Calculated properties

Task: estimate the PET-MAD-S 1.6+D3(BJ) (machine-learned potential) result for NaMg4PAs2 (P4/mmm).
Answer: ΔEf -0.72 eV atom⁻¹

Q: What does HSE06 give for RbAlF4 (P4/mmm) (remark: without LO-TO splitting)?
A: The highest-frequency Γ mode without LO–TO splitting is 670 cm-1.

Q: What does r2SCAN give for CaCdHgF6 (Imm2) (lattice fixed to that of SrCaHgF6)?
A: The mean nearest-neighbour (NN) spacing is 2.404 Å and the average distance from the Cd site to its 8 nearest neighbors is 2.401 Å.

Task: estimate the revTPSS result for Mo2P3 (P-6m2) ((0001) biaxial strain, ε = +0.75%).
Answer: atomic volume 15.5 Å³ per atom

Task: estimate the PBEsol result for Ti2HgI4 (C2/m).
Answer: Voigt–Reuss–Hill shear modulus 9.45 GPa, Young's modulus E in the Hill approximation 23.11 GPa, Γ-point frequency of the computational cell's topmost phonon branch 281.7 cm-1, ν (Hill average) 0.223, aggregate compressional wave velocity VP 2.127 km s⁻¹ and transverse acoustic velocity vT in polycrystalline form 1.270 km s⁻¹

Experimentally, MnO (Fm-3m) has a volume of 10.97 Å³/atom (diffraction).
Q: What does PBEsol+U give for MnO (Cmc2_1) (remark: doubtful: it relaxed to a cell whose proportions differ from the given one's by over 8%)?
A: The atomic volume is 13.3 Å³ per atom.

Q: What does PBEsol give for K2NaSb (F-43m) (remark: doubtful)?
A: The static k value is 17.2.

Q: What does PBEsol give for Li2Nb2Se3O (P3m1)?
A: The lowest zone-center optical phonon frequency (negative if imaginary) is -64.55 cm-1, the average high-frequency dielectric constant is 12.17 and the n∞ (orientational average) is 3.489.